Calculations on Ca₂Rh₂Al (Immm) with r2SCAN yield a volume of 20.4 Å³ per atom.
With r²SCAN+rVV10, we obtain for ordered SnTe₀.₈S₀.₂ (R3m) a volume of 30.1 Å³ per atom.
Calculations on MnFe2ZnC (P4/mmm) with r2SCAN yield a volume of 11.6 Å³ per atom.
With r2SCAN, we obtain for Nb₂FeRh₉ (P4/mmm) a volume of 14.2 Å³ per atom.
With r2SCAN, we obtain for CaCu₂Al₃ (Cmcm) a volume of 17.5 Å³ per atom.
Calculations on RbNaIn₂I₆ (R3) with r²SCAN+rVV10 yield a volume of 42.0 Å³ per atom.
Calculations on Li₄SrBi₂ (R-3m) with r2SCAN yield a volume of 24.6 Å³ per atom.
Calculations on C₄H₄N₆S₄Zn (P2₁2₁2₁) with r²SCAN+rVV10 yield a volume of 13.1 Å³ per atom. As measured, C4H4N6S4Zn (P212121) has a volume of 13.62 Å³/atom (293 K, diffraction).
With r2SCAN, we obtain for LaY₂Al (Amm2) a volume of 28.5 Å³ per atom.
With r²SCAN+rVV10, we obtain for KTc2O2F9 (P2/c) a volume of 13.4 Å³ per atom.
Calculations on Ni₈ZnSi₂ (Immm) with r2SCAN yield a volume of 11.0 Å³ per atom.
Calculations on MnFe (P4/mmm) with r2SCAN yield a volume of 12.7 Å³ per atom.
With r2SCAN, we obtain for Zr₄InC₂S (P-6m2) a volume of 17.0 Å³ per atom.
With r2SCAN, we obtain for Sc6Rh2Au (Immm) a volume of 20.3 Å³ per atom.
Calculations on K₂SbB₃O₈ (P2₁/c) with r2SCAN yield a volume of 12.5 Å³ per atom. Experimentally, it has a volume of 12.45 Å³/atom (293 K, diffraction).
With r2SCAN, we obtain for PdPt2Ge4 (C2/m) a volume of 17.3 Å³ per atom.
Calculations on LiAgInF₅ (C2/c) with r2SCAN yield a volume of 14.2 Å³ per atom.
Calculations on K5Np2F12 (P-1) with r²SCAN+U yield a volume of 18.2 Å³ per atom.
With r2SCAN, we obtain for Y₂AuGe (P2₁/m) a volume of 23.8 Å³ per atom.
With r2SCAN, we obtain for CeRuH₄ (Cmcm) a volume of 10.0 Å³ per atom.
Calculations on La₂Ag₅Ga₃ (Ibam) with r2SCAN yield a volume of 21.5 Å³ per atom.
Calculations on NpTiI6 (P-31m) with r²SCAN+U+rVV10 yield a volume of 41.6 Å³ per atom.
With r2SCAN, we obtain for Cs₂CePd₃F₁₂ (R-3m) a volume of 18.6 Å³ per atom.
With r2SCAN, we obtain for K2CaThO4 (P2/m) a volume of 17.3 Å³ per atom.